Computed values

compound  symmetry  case  functional  remark  result  observed
NbAgCu4  No. 216  -  DFT (r2SCAN)  without LO-TO splitting  maximum zone-center phonon frequency (no LO-TO splitting) 355 cm⁻¹  -
c-indium(III) oxide  -  -1.2% (001) biaxial strain  DFT (PBEsol)  -  strain energy Es 2.877 meV atom⁻¹; mean in-plane normal stress in the tension-positive convention -2.956 GPa  -
Zr6Si2P  P-62m  -  r2SCAN+D3(BJ)  -  DOS within ~0.2 eV of EF 0.288 states/eV per atom  -
CaO2  C2/c  +1% uniaxial strain along [010]  DFT-LDA  -  volume 11.8 Å³/atom  -
ordered TlBr0.6I0.4  No. 12  -  DFT-LDA  -  direction-averaged hole mass mh (harmonic mean) 0.356 m_e  -
TiTaCu2  No. 47  -  DFT (PBEsol)  -  mass density 10.47 g/cm^3; avg. NN distance rNN 2.674 Å; a-axis lattice constant 2.737 Å; unit-cell parameter b 3.827 Å; c lattice constant 5.389 Å; average of the 12 shortest interatomic distances from the Cu site 2.712 Å  -
Sr2AgAs  No. 166  -  DFT (PBEsol)  -  lowest optical-branch frequency at the BZ center (negative for an imaginary mode) 64.84 cm⁻¹  -
InAl4P2Sb3  R3m  at 4 GPa  PET-OMat-S (machine-learned potential)  without LO-TO splitting  maximum zone-center phonon frequency (no LO-TO splitting) 450 cm⁻¹  -
TaPt8  No. 139  -  DFT (r2SCAN)  without LO-TO splitting  maximum zone-center phonon frequency (no LO-TO splitting) 177 cm⁻¹  -
LaPdP  No. 109  -  PET-OMat-S (machine-learned potential)  -  bulk modulus B0 100 GPa  -
epsilon-Cu3Sn  No. 59  -2.4% (010) biaxial strain  DFT (r2SCAN)  -  DOS within ~0.2 eV of EF 0.236 states/eV per atom; strain energy Es 8.255 meV atom⁻¹; mean in-plane normal stress in the tension-positive convention -4.126 GPa  -
ordered Ga0.4Al0.6N  No. 160  -2.4% (0001) biaxial strain  GW (G0W0 from r2SCAN)  -  theoretical minimum direct band gap 4.663 eV  Ga0.4Al0.6N (alloy, wurtzite, P63mc): band gap = 4.72 eV (film, 295 K, optical transmission)